Calculated properties

crystal, space group, system, functional, remark, result, expt.
Ga2AlP2Bi, Imm2, -, MACE-MPA-0 (machine-learned potential), -, B0 64 GPa, -
TaW2MoP4, P3m1, -, PET-OMAD-S (machine-learned potential), -, B0 224 GPa, -
K3Ta2NbO9, Cmmm, -, DFT-PBEsol, -, formation energy from the elements -2.69 eV/atom, -
TiCd2, P6/mmm, -, DFT-r2SCAN, -, net magnetic moment μ 0.49 μ_B/atom, -
InGa6Sb7, R3m, -, DFT-PBEsol, -, formation energy from the elements -0.10 eV/atom, -
LaAuO2, R-3m, at 8 GPa, DFT-PBEsol, -, mean atomic volume 17.7 Å^3/atom, -
Nb4Ru, Fmmm, -, r2SCAN+rVV10, -, mean atomic volume 17.0 Å^3/atom, -
V2Ga3, C2/m, on the lattice of V2Al3, DFT-r2SCAN, without LO-TO splitting, maximum zone-center phonon frequency (no LO-TO splitting) 284 cm⁻¹, -
TiGeSi, C2/c, -, DFT-r2SCAN, -, electron-phonon coupling constant λ 0.320; electronic mean free path at room temperature 10.90 nm, -
SnSeTe, P-3m1, -, rVV10, -, softest optical mode frequency at q = 0 (negative if unstable) 32.87 cm⁻¹, -
SnSSe, Cc, -, DFT-HSE06, -, calculated band gap 2.53 eV, "SnSSe (alloy, P-3m1): band gap = 1.59 eV (nanostructure, diffuse reflectance)"
LaAgMo2O8, I-4, -, DFT-HSE06, -, formation energy from the elements -2.18 eV/atom, -